Simulation summary

| compound | space group | system | functional | remark | result | experiment |
|---|---|---|---|---|---|---|
| monoclinic Ni4SiGe3 | Cm, monoclinic | - | MACE-MPA-0 (machine-learned potential) | - | cell volume per atom 13.3 Å³ per atom | - |
| Ta2W2Se7Te | P1 | +2.4% uniaxial strain along [001], other dimensions held | rev-vdW-DF2 | doubtful | DOS within ~0.4 eV of EF 0.478 states/eV per atom | - |
| orthorhombic HfPdSi | Pnma, orthorhombic | - | PBE | - | mass density 10.66 g/cm³; avg. NN distance rNN 2.575 Å; length of lattice vector a 6.597 Å; unit cell dimension b 3.888 Å; c-axis length 7.606 Å; average of the 4 shortest interatomic distances from the Pd site 2.518 Å | a = 6.57, b = 3.874, c = 7.565 Å (diffraction, on the paper's own axes) |
| Ga2AlNAs2 | P3m1 | - | PBE | - | mass density 4.810 g/cm³; avg. NN distance rNN 2.222 Å; length of lattice vector a 3.753 Å; c-axis length 9.349 Å; average of the 4 shortest interatomic distances from the N site 2.156 Å | - |
| A15 V3Ir | - | - | PBE | - | mass density 10.48 g/cm³; avg. NN distance rNN 2.462 Å; length of lattice vector a 4.782 Å; average of the 14 shortest interatomic distances from the V site 2.779 Å | a = 4.79 Å (A15) |
| hexagonal KLiSe2 | P6_3/mmc, hexagonal | on the lattice of KLiS2 | HSE06@PBE | - | computed bandgap energy 1.67 eV | - |
| orthorhombic NiCu3 | Cmmm, orthorhombic | at 3 GPa | EAM (force field) | - | cell volume per atom 11.6 Å³ per atom | - |
| tetragonal HfZrN2 | P4/mmm, tetragonal | P4/mmm order with 22% unlike pairs | PET-OMat-S (machine-learned potential) | - | cell volume per atom 11.9 Å³ per atom | - |